r2SCAN meta-GGA run on W4O11 (P2/m) finished: calculated band gap = 0.0 eV
r2SCAN+rVV10 run on CrSiTeO8 (P2_1/c) finished: calculated band gap = 2.4 eV
HSE06 hybrid DFT run on CuPt-ordered InGaAs2 (R3m) finished: calculated band gap = 0.5 eV; vs expt.: Ga0.5In0.5As (alloy, F-43m): band gap 0.72 eV (polycrystal, 300 K, direct, n = 5e16 to 2.5e18 cm-3, photoconductivity)
HSE06 hybrid DFT run on SrTi(BO3)2 (R-3) finished: calculated band gap = 4.9 eV
r2SCAN meta-GGA run on WRe5Ga6Si6 (Cmm2) finished: calculated band gap = 0.0 eV
r2SCAN meta-GGA run on PdPtCdBi (Cmcm) finished: calculated band gap = 0.0 eV
HSE06 hybrid DFT run on Si2PS4 (I-4) finished: calculated band gap = 3.7 eV
HSE06 hybrid DFT run on CuAlBr4 (Pna2_1) finished: calculated band gap = 4.1 eV; vs expt.: CuAlBr4 (P-42c): optical gap 4.39 eV (powder, diffuse reflectance onset)
HSE06 hybrid DFT run on GeSb2Se4 (R3m) finished: calculated band gap = 0.3 eV
r2SCAN meta-GGA run on RhBi3 (Pnma) finished: calculated band gap = 0.0 eV; vs expt.: band gap 0 eV (NiB3 type, orthorhombic, a metal, no gap)
r2SCAN meta-GGA run on La2YB3O9 (C2/c) finished: calculated band gap = 5.6 eV
r2SCAN meta-GGA run on NaCoTiO4 (Pmmn) finished: calculated band gap = 1.5 eV
r2SCAN meta-GGA run on Hf7ZrO16 (P-1) finished: calculated band gap = 4.5 eV
r2SCAN meta-GGA run on Tl2NbV5O16 (P2_1/m) finished: calculated band gap = 1.9 eV
r2SCAN meta-GGA run on C14 ScFe2 (P63/mmc) finished: calculated band gap = 0.0 eV
r2SCAN+rVV10 run on BaAlC (R-3m) finished: calculated band gap = 0.0 eV
HSE06 hybrid DFT run on CuMg2AlTe4 (Pc) finished: calculated band gap = 2.6 eV
HSE06 hybrid DFT run on Na3Sr2GaAs2Te2 (Ibam) finished: calculated band gap = 1.8 eV
HSE06 hybrid DFT run on Cu2HgO4 (Pbcm) finished: calculated band gap = 1.5 eV
r2SCAN+rVV10 run on YHI2 (P6_3/mmc) finished: calculated band gap = 3.1 eV
HSE06 with spin-orbit coupling run on Li2Cu2SiTe3Se (Pmn2_1) finished: calculated band gap = 1.5 eV
r2SCAN meta-GGA run on TaCo4Ga3 (Pmmn) finished: calculated band gap = 0.0 eV
r2SCANh run on pyrochlore La2Ir2O7 finished: calculated band gap = 0.3 eV
HSE06 hybrid DFT run on Pb15Zr16O45(TeO3) (C2) finished: calculated band gap = 2.1 eV